Calculated properties

Ti2NbSn in P42/mmc
functional: DFT-r2SCAN
remark: the magnetic order is undecided
maximum magnetic moment on an individual atom: 0.61 μ_B
magnetic polarization J: 0.28 T
magnitude of the spin polarisation P at the Fermi energy: 21 %
energy by which FM order is favored over the best competing order: 0.0 meV per magnetic atom

Ba11Fe6O8(AsO4)8 in C2
functional: DFT-r2SCAN
magnetic moment per atom: 0.00 μB per atom

Cu₅NbO₄ in #1
functional: DFT-r2SCAN
V/N: 12.2 Å^3/atom

AuBe in #198
functional: DFT-r2SCAN
calculated band gap Eg: 0.00 eV
observed: band gap 0 eV (a metal, no gap)

NiPd₂F₆ in #14
functional: r2SCAN+U
V/N: 12.9 Å^3/atom

ScInN in Pmmn
functional: DFT-r2SCAN
calculated band gap Eg: 0.00 eV

La₃Pt₂Au₃Bi in #189
functional: DFT-PBEsol
magnetic moment per atom: 0.00 μB per atom

SrBiNbO₅ in #14
functional: DFT-r2SCAN
theoretical density: 5.97 g cm⁻³
energy relative to the most stable decomposition products: 44 meV atom⁻¹
E_coh: 5.65 eV per atom